CoIrAl2 (P4/mmm), 1 + 1 superlattice
functional: DFT-PBEsol
net magnetic moment: 0.0 μB/atom

Ti3Nb3Si2 (Pmm2), 1 + 1 superlattice
functional: AM05
density of states within about 0.4 eV of the Fermi level: 0.884 states/eV per atom

ordered Sn0.5Ge0.5O2 (Cmmm, #65)
functional: PBE0-1/3
computed band gap: 4.5 eV

cubic BAs (F-43m)
functional: mBJ
onset of strong absorption (10 per μm): 3.890 eV
reflectance at 589 nm: 26.32 %
refractive index at 589 nm: 3.107
extinction coefficient at 589 nm: 0.000
refractive index at 193 nm: 2.520
extinction coefficient at 193 nm: 3.838
expt.: refractive index 3.29 (at 657 nm, Fabry-Perot interference)

Sr3Pb3N2Bi2 (P-6m2, #187), (1+1) SL
functional: DFT-PBEsol
density of states within about 0.4 eV of the Fermi level: 0.178 states/eV per atom

ZrNiAuSi2 (I-4m2)
functional: PET-OMat-S (machine-learned potential)
volume: 15 Å³/atom

YRh (P63/mmc, #194)
functional: DFT-r2SCAN
density of states within about 0.4 eV of the Fermi level: 0.404 states/eV per atom

Au3GaTe2Se2 (Cm), 2 + 2 superlattice
functional: DFT-r2SCAN
mean distance from Te to its 4 nearest neighbours: 2.680 Å
mean distance from Se to its 4 nearest neighbours: 2.546 Å

CsCl-type RhGa
functional: vdW-DF-cx
computed band gap: 0.0 eV

Ir4CoPtNi2 (P-4m2, #115), (2+2) SL
functional: DFT-PBEsol
density of states within about 0.4 eV of the Fermi level: 1.250 states/eV per atom

TiCo2CuAlGa (Pmm2), 1 + 1 superlattice
functional: PET-OMat-S (machine-learned potential)
bulk modulus: 140 GPa

ordered NaSrZn0.5Hg0.5Bi (P-4m2, #115), (2+2) SL
functional: DFT-PBEsol
remark: doubtful: the gap is so narrow that the bands may be inverted
mean electron effective mass: 0.18 m_e

ordered MgSn0.5Si0.5N2 (Pm, #6), (2+2) SL
functional: AK13
mean electronic relative permittivity: 4.622
long-wavelength refractive index (mean over directions): 2.150

LaCl2I (P21/m, #11)
functional: DFT-PBEsol
remark: doubtful
hole mass (harmonic mean over directions): 1.272 m_e

LiBa2CuO4 (P4/mmm, #123)
functional: SevenNet-l3i5 (machine-learned potential)
volume: 16 Å³/atom

YGe2 (I41/amd, #141)
functional: DFT-HSE06
density of states within about 0.4 eV of the Fermi level: 0.306 states/eV per atom